First-principles data

formula & space group & functional & computed Eg^dir [eV] & experiment \\
\hline
B1 rubidium bromide & - & HSE06@PBE & 5.468 & band gap = 7.5 eV (at an uncertain temperature) \\
Sr₃AsSb & Pm3̄m & GW (G0W0 from PBE) & 0.639 & - \\